Computed values

DFT (PBEsol) run on Mn₂B [I4/mcm, #140] finished: volume per atom = 8.5 Å3/atom [experiment: volume = 9.29 Å³/atom (diffraction)]